Zn3Al2 (I4/mmm) was studied in DFT (LDA), where its volume equals 14.1 Å³/atom.

Within HSEsol, Mn2CuGe (P4/mmm) (remark: doubtful: it relaxed to a cell whose proportions differ from the given one's by over 8%) is found to have a volume of 14.7 Å³/atom.

Within PET-OMAD-S (machine-learned potential), TiAl4 (I4/mmm) is found to have a volume of 16.1 Å³/atom.

Within PET-OMat-S (machine-learned potential), pyrite-type magnesium peroxide is found to have a volume of 9.8 Å³/atom.

Within DFT-HSE06, fcc palladium (-0.8% axial strain in the [111] direction) is found to have a volume of 14.9 Å³/atom. Experiment gives unstrained Pd (Fm-3m) a volume of 14.71 Å³/atom (diffraction).

Within TM, RuRhSn4 (I422) is found to have a volume of 19.2 Å³/atom.

TiPdGe (P-62m) (+3.6% isotropic strain within the (0001) plane) was studied in DFT-r2SCAN, where its volume equals 15.9 Å³/atom. Experimentally, unstrained TiPdGe (P-62m) has a volume of 15.52 Å³/atom (293 K, diffraction).

GeSi6C (R3m) (at 5 GPa) was studied in GFN1-xTB (tight binding), where its volume equals 18.9 Å³/atom.

Cu4ZnSn (F-43m) was studied in DFT-PBEsol, where its volume equals 13.6 Å³/atom.

Within DFT-r2SCAN, wulfenite (lead molybdate) (I4_1/a) (under 6 GPa pressure) is found to have a volume of 14.0 Å³/atom. In experiments on PbMoO4 (I41/a) at ambient pressure, the volume is 14.88 Å³/atom (diffraction).

Within DFT-PBEsol, Li3TlI4 (Cmmm) is found to have a volume of 30.0 Å³/atom.

CaBeZn2S4 (P3m1) was studied in PET-OMat-S (machine-learned potential), where its volume equals 21.1 Å³/atom.

Within mBEEF, W2InSi3 (P4mm) is found to have a volume of 14.8 Å³/atom.

Within r2SCAN-L, LuSc3N4 (P-43m) is found to have a volume of 15.0 Å³/atom.

Within DFT-r2SCAN, MgCdGe2As4 (I-4) (+2% axial strain in the [100] direction) is found to have a volume of 25.1 Å³/atom.

SnGe4Se4Te (R3m) (+0.75% isotropic strain within the (0001) plane) was studied in SevenNet-l3i5 (machine-learned potential), where its volume equals 25.8 Å³/atom.